DFT results

crystal; symmetry; system; theory; volume [Å³/atom]; observed
Y2HfN3; I4/mmm; -; rev-vdW-DF2; 13.4; -
CaNi2SiAs; I4mm; -; r2SCAN meta-GGA; 15.6; -
Al3B4N7; R3m; at 2.5 GPa; PET-OMat-S (machine-learned potential); 7.9; -
rhombohedral AlB3Sb4; R3m; -; PET-MAD-S 1.6 (machine-learned potential); 20.5; -
tetragonal Cs2GeCl2Br2; I4/mmm; -; DFT (PBEsol); 34.8; -
monoclinic HgTl2PbCl4; C2/m; -2% biaxial strain parallel to (100); DFT (PBEsol); 29.3; -
rhombohedral Cd4SSeTe2; R3m; +0.5% biaxial strain parallel to (0001); r2SCAN meta-GGA; 31.2; -
Ag4SnSb; P4mm; -; OFR2; 20.2; -
WTaN2; P3m1; -; r2SCAN meta-GGA; 12.5; -
orthorhombic GaScIn2N4; Cmmm; -; r2SCAN+D3(BJ)-ATM+SOC; 11.5; -
tetragonal Hf8Ir2AgAu; I4/mmm; -; DFT (PBEsol); 19.1; -
rhombohedral In7N2P5; R3m; -; GFN1-xTB (tight binding); 23.9; -
wurtzite beryllium sulfide; -; -0.75% biaxial strain parallel to (11-20); DFT-LDA; 13.7; -
pyrite-type palladium pernitride; -; -; SevenNet-l3i5 (machine-learned potential); 11.2; -
tetragonal Cu2STe; P-4m2; -; r2SCAN-L; 21.0; -
trigonal TaNbSi2C4; P3m1; -3% biaxial strain parallel to (10-10); HSE06 hybrid DFT; 11.7; -
trigonal RbPbTlBr6; P312; -; PET-OMAD-S (machine-learned potential); 39.2; -
tetragonal Hf3MoRu2; P4/mmm; -; HSE06 hybrid DFT; 17.2; -
monoclinic Pd4Sn; P2/m; -; MACE-MPA-0 (machine-learned potential); 17.9; -
GaAlPSb; P-4m2; at 3 GPa; PET-MAD-S 1.6+D3(BJ) (machine-learned potential); 23.1; -
cubic RhAl3; Pm-3n; -; r2SCAN meta-GGA; 14.4; -
hexagonal TiN (titanium nitride); P63/mmc; -; DFT (PBEsol); 10.9; TiN (Fm-3m): volume = 9.51 Å³/atom (diffraction)
tetragonal Pt5Cu4; I4/mmm; -; r2SCAN+rVV10+SOC; 13.6; -
orthorhombic BaSrPd2Al4; Amm2; -; r2SCAN+SOC; 23.6; -